[r²SCAN] ordered Ta1.5Nb0.5O3 (space group P-1), -1.2% uniaxial strain along [100]: lattice constant a = 6.634 Å, lattice constant b = 6.736 Å, lattice constant c = 6.747 Å, density = 8.933 g/cm³, mean distance to the nearest neighbour = 2.020 Å, shortest distance from Nb to its first shell of neighbours = 2.103 Å
[r²SCAN] CuAu-type IrNb: lattice constant a = 2.860 Å, lattice constant c = 3.876 Å, density = 14.93 g/cm³, mean distance to the nearest neighbour = 2.801 Å, shortest distance from Nb to its first shell of neighbours = 2.801 Å, longest distance from Nb to its first shell of neighbours = 2.860 Å [expt.: a = 2.848, c = 3.863 Å (diffraction), density 15.2 g/cm³ (L1_0)]
[r²SCAN] Ge2HfTaV2 (space group P4mm): lattice constant a = 3.628 Å, lattice constant c = 7.173 Å, density = 10.67 g/cm³, mean distance to the nearest neighbour = 2.606 Å
[HSE06+D3] Sn2PtS3Se3 (space group P3m1), +1.6% biaxial strain in the (0001) plane: lattice constant a = 3.746 Å, lattice constant c = 17.41 Å, density = 6.008 g/cm³, mean distance to the nearest neighbour = 2.564 Å, shortest distance from Se to its first shell of neighbours = 2.492 Å, longest distance from Se to its first shell of neighbours = 2.679 Å
[r²SCAN] NbV2P (space group Cmcm): lattice constant a = 3.300 Å, lattice constant b = 9.225 Å, lattice constant c = 7.354 Å, density = 6.698 g/cm³, mean distance to the nearest neighbour = 2.416 Å, shortest distance from V to its first shell of neighbours = 2.361 Å
[r2SCAN+D3(BJ)] SSb2Te2 (space group Cm): lattice constant a = 15.05 Å, lattice constant b = 4.098 Å, lattice constant c = 9.827 Å, density = 5.843 g/cm³, mean distance to the nearest neighbour = 2.710 Å, β of the conventional cell = 95.35 °
[r²SCAN] AsCaCu (space group P63/mmc): lattice constant a = 4.162 Å, lattice constant c = 7.962 Å, density = 4.965 g/cm³, mean distance to the nearest neighbour = 2.642 Å, shortest distance from Cu to another atom = 2.403 Å [expt.: a = 4.184 Å (X-ray diffraction)]
[r2SCAN+D3(BJ)] Sb4Te3 (space group R-3m): lattice constant a = 4.298 Å, lattice constant c = 84.22 Å, density = 6.431 g/cm³, mean distance to the nearest neighbour = 2.999 Å [expt.: a = 4.275, c = 83.564 Å (293 K, diffraction)]